Relaxed structures from a DFT study of 2H-MoSe2 (P63/mmc) with Sb on 2.08% of the Se sites (6.7×10²⁰ cm⁻³); bulk layered crystal, periodic array of neutral dopants, at the undoped r2SCAN+rVV10 lattice

They can include metastable forms, forms that only their symmetry keeps from distorting, and reference structures, such as a clean host or a free molecule. Many lattices were held, and may come from another functional.

A doped cell (24 Mo, 1 Sb and 47 Se atoms), relaxed in r2SCAN+rVV10 on the undoped crystal's lattice:
72
Lattice="9.916 -5.725 0 0 -11.45 0 0 0 -13.0926" pbc="T T T"
Se 6.61 -13.362 -11.48
Se 1.652 -10.5 -11.48
Se 4.959 -10.5 -11.479
Se 8.263 -10.499 -11.48
Se 0 -7.639 -11.48
Se 3.307 -7.637 -11.48
Se 6.611 -7.638 -11.479
Se 1.653 -4.775 -11.48
Se 4.958 -4.775 -11.48
Se 8.264 -4.774 -11.48
Se 0 -1.914 -11.48
Se 3.306 -1.913 -11.48
Mo 4.957 -12.408 -9.818
Mo 8.262 -12.407 -9.821
Mo 0 -9.546 -9.817
Mo 3.307 -9.545 -9.821
Mo 6.611 -9.546 -9.818
Mo 1.654 -6.682 -9.821
Mo 4.959 -6.683 -9.818
Mo 8.263 -6.685 -9.82
Mo 0 -3.822 -9.818
Mo 3.306 -3.821 -9.819
Mo 6.609 -3.82 -9.821
Mo 1.653 -0.96 -9.821
Se 6.61 -13.362 -8.16
Se 1.656 -10.502 -8.164
Se 4.958 -10.5 -8.16
Se 8.263 -10.5 -8.16
Se 0 -7.634 -8.164
Se 3.307 -7.637 -8.16
Se 6.611 -7.638 -8.159
Se 1.653 -4.775 -8.16
Se 4.958 -4.775 -8.16
Se 8.261 -4.776 -8.164
Se 0 -1.914 -8.16
Se 3.305 -1.913 -8.16
Sb 0 -9.534 -5.196
Se 6.606 -15.255 -4.927
Se 1.652 -12.402 -4.927
Se 4.95 -12.392 -4.924
Se 8.258 -12.394 -4.927
Se 3.31 -9.53 -4.927
Se 6.611 -9.534 -4.925
Se 1.658 -6.67 -4.927
Se 4.966 -6.667 -4.924
Se 8.264 -6.677 -4.928
Se 0 -3.818 -4.923
Se 3.305 -3.809 -4.925
Mo 3.303 -13.354 -3.265
Mo 6.602 -13.345 -3.272
Mo 1.675 -10.501 -3.265
Mo 4.96 -10.484 -3.265
Mo 8.26 -10.488 -3.265
Mo 0 -7.601 -3.264
Mo 3.315 -7.621 -3.272
Mo 6.613 -7.629 -3.265
Mo 1.657 -4.763 -3.265
Mo 4.956 -4.76 -3.265
Mo 8.241 -4.776 -3.265
Mo 0 -1.911 -3.272
Se 0 -9.535 -1.651
Se 6.603 -15.249 -1.607
Se 4.955 -12.394 -1.61
Se 8.251 -12.395 -1.606
Se 3.313 -9.524 -1.607
Se 6.611 -9.534 -1.606
Se 1.666 -6.67 -1.607
Se 4.962 -6.67 -1.61
Se 8.268 -6.684 -1.607
Se 0 -3.813 -1.61
Se 3.305 -3.809 -1.606
Se 1.648 -0.959 -1.607
